Computed values

Experimentally, unstrained Cu2S4SiZn (Pmn21) has a volume of 18.26 Å³/atom (296 K, diffraction). r2SCAN predicts that stannite Cu2S4SiZn (-1.6% biaxial strain in the (110) plane) has a volume of 17.5 Å3/atom.
PBEsol gives Cu2O4Zn [I41/a, no. 88] a volume of 9.7 Å3/atom.